half-Heusler PdSnZr, +2% biaxial strain in the (111) plane | PBEsol | computed band gap: 0.30 eV
AgCNS (space group Pnnm), +0.75% biaxial strain in the (001) plane | LDA | computed band gap: 2.07 eV; vs lab value: AgCNS (C2/c): band gap 3.4 eV (powder, nanostructure, diffuse reflectance)